First-principles data

Experimentally, N2 (Pa-3) has an optical gap of 8.5 eV (film, 6 K, VUV absorption). At the HSE06+D3(BJ) level, N in C2/c (at 2 GPa) shows a calculated band gap of 9.12 eV.